Computed values

ScSn<sub>4</sub>Y<sub>2</sub>Zr (Cm, monoclinic) | HSE06 | density of states within about 0.4 eV of the Fermi level: 0.381 states/eV per atom | highest zone-centre vibration of the computed cell: 209.6 cm⁻¹ | energy of mixing from YScSn2 and YZrSn2 in the Amm2 structure: -3.874 meV/atom
CsCl-type CuTi, at the lattice parameters of TiRu | r2SCAN (remark: without LO-TO splitting) | top optical phonon: 209 cm⁻¹
AuBrI<sub>3</sub>Tl (Cc, monoclinic) | r2SCAN (remark: doubtful: it includes the strain energy of another functional's geometry) | energy of mixing from AuTlBr4 and AuTlI4 in the C2/m structure: -0.222 meV/atom
As<sub>2</sub>BaCu (Cmcm, orthorhombic), (001) in-plane biaxial strain of -1% | HSE12 | computed band gap: 0.00 eV
Ag<sub>2</sub>As<sub>4</sub>Ba (Fddd, orthorhombic) | r2SCAN (remark: doubtful: so small a gap may close between the k-points) | computed band gap: 0.06 eV
marcasite-type RuAs2 (Pnnm), +2% uniaxial strain along [001] | r2SCAN | lowest optical phonon at the zone centre (negative if imaginary): 133.0 cm⁻¹ | mean lattice thermal conductivity at 300 K: 32.95 W/(m K) | mean lattice thermal conductivity at 300 K with a single isotope of each element: 36.09 W/(m K) [expt.: unstrained RuAs2 (Pnnm): thermal conductivity = 16 W/(m K) (polycrystal, 295 K, laser flash)]
MoRh<sub>2</sub>Zn (P4/mmm, tetragonal) | PBEsol (remark: without LO-TO splitting) | top optical phonon: 249 cm⁻¹
Al<sub>2</sub>Bi<sub>3</sub>In<sub>2</sub>P (R3m, rhombohedral) | PBEsol | energy of formation: 0.05 eV per atom
La3CoSn (Pm-3m) | PBEsol (remark: without LO-TO splitting) | top optical phonon: 134 cm⁻¹
ordered BeGeP<sub>1.5</sub>Sb<sub>0.5</sub> (C2, monoclinic) | optB88-vdW (remark: doubtful: it includes the strain energy of another functional's geometry) | energy of formation: -0.20 eV per atom
La<sub>2</sub>S<sub>2</sub>Te (Immm, orthorhombic) | HSE06 | volume: 35.9 Å³ per atom
PdPtS4Cl4 (P-1) | r²SCAN+D3(BJ) | mean distance from Pd to its 6 nearest neighbours: 2.383 Å
Be<sub>4</sub>CdTe<sub>5</sub> (I-4m2, tetragonal), -1.6% uniaxial strain parallel to [001] | PBEsol | energy relative to the unstrained cell: 1.238 meV/atom | uniaxial stress, positive in tension: -1.008 GPa
Ca<sub>6</sub>K<sub>2</sub>La<sub>3</sub>Sr (I4mm, tetragonal) | r2SCAN | density of states within about 0.4 eV of the Fermi level: 1.264 states/eV per atom | highest zone-centre vibration of the computed cell: 160.5 cm⁻¹
GeSi2 (P-3m1), at 1.5 GPa | HSE06 | computed band gap: 1.08 eV
Al<sub>2</sub>B<sub>5</sub>N<sub>6</sub>P (R3m, rhombohedral), (0001) in-plane biaxial strain of +1.5% | PBEsol | lowest optical phonon at the zone centre (negative if imaginary): 109.0 cm⁻¹